Computed values

crystal & symmetry & case & method & remark & result & experiment \\
\hline
kyawthuite (BiSbO$_{4}$) & C2/c & - & r2SCAN+D3 & - & frequency of the highest optical mode at Γ with LO–TO splitting 779 1/cm & - \\
Sn$_{2}$P$_{2}$Se$_{6}$ & P2$_{1}$/c & - & LAK & it relaxed far from the starting structure & enthalpy of formation -0.27 eV per atom & - \\
Laves phase CsBi$_{2}$ & Fd$\bar{3}$m & - & r2SCAN+D4 & - & enthalpy of formation -0.34 eV per atom & - \\
Tl$_{3}$AsSe$_{3}$ & R3m & based on the r²SCAN-rVV10 crystal structure & G0W0 from r2SCAN & - & theoretical E$_{g}$ (direct) 1.34 eV & band gap = 1.3 eV \\
spinel HgCr$_{2}$Se$_{4}$ & - & - & DFT (PBEsol) & - & v$_{L}$ 4.00 km s⁻¹; transverse sound velocity 1.91 km s⁻¹; T$_{Debye}$ 227 K & Debye temperature = 540 K (spinel, high temperature range) \\
H$_{3}$PO$_{4}$ & P2$_{1}$/c & - & revPBE+D3 & - & theoretical E$_{g}$ (direct) 6.18 eV & - \\
vacancy-ordered double perovskite Cs$_{2}$TeBr$_{6}$ & - & based on the r²SCAN-rVV10 crystal structure & LC-ωPBE & - & theoretical bandgap energy 6.61 eV & optical gap = 2.68 eV (powder, UV-visible absorption) \\
Ba$_{2}$BiFeS$_{5}$ & Pnma & - & B3LYP & - & unit-cell parameter a 12.476 Å; length of lattice vector b 9.020 Å; cell parameter along the c axis 9.318 Å & a = 12.096, b = 8.893, c = 8.824 Å (orthorhombic Pnma, powder, 300 K, synchrotron XRPD Rietveld, on the paper's own axes) \\